Calculated properties

## GaAlNP (Pmc2₁, #26)
MACE-MPA-0 (machine-learned potential) results
cell volume per atom: 15.4 A^3/atom

## anduoite (ruthenium diarsenide)
PBE results
cell volume per atom: 17.2 A^3/atom
measured: volume 16.61 Å³/atom (diffraction)

## TiMoN₂ (P-6m2, #187)
PBE results
cell volume per atom: 9.8 A^3/atom

## GaB₃N₂As₂ (R3m, #160)
GFN1-xTB (tight binding) results
cell volume per atom: 11.3 A^3/atom

## Zr₄CN₃ (Pm-3m, #221), +1.2% (001) biaxial strain
PET-MAD-S 1.6 (machine-learned potential) results
cell volume per atom: 12.6 A^3/atom

## Os₂Se₃Te (P3m1, #156)
PBE+D3(BJ) results
cell volume per atom: 21.1 A^3/atom

## Ti7NiSi8 (Pm)
PBEsol results
cell volume per atom: 14.2 A^3/atom

## In₂NAs (P3m1, #156)
PW91 results
cell volume per atom: 22.7 A^3/atom

## Zn₄InGaO₇ (P6₃/mmc, #194), -1.2% (0001) biaxial strain
MACE-MPA-0 (machine-learned potential) results
cell volume per atom: 12.2 A^3/atom

## lanthanum lutetium oxide (P3m1, #156)
PBE results
cell volume per atom: 14.9 A^3/atom

## KI3 (I4/mmm)
vdW-DF results
cell volume per atom: 45.1 A^3/atom

## ZrTaNbN₃ (C2, #5)
PET-MAD-S 1.6 (machine-learned potential) results
cell volume per atom: 11.3 A^3/atom

## SrPbTi₂O₆ (P4/mmm, #123), +2% (001) biaxial strain
r2SCAN results
cell volume per atom: 12.4 A^3/atom

## In₃Al₄P₃As₄ (R3m, #160), uniaxial strain ε = +1.6% along [0001]
r2SCAN results
cell volume per atom: 24.3 A^3/atom

## Ti2N2O (Cmc21)
PBE results
cell volume per atom: 16.7 A^3/atom

## YHfRu₂ (P4/mmm, #123)
PBE results
cell volume per atom: 18.3 A^3/atom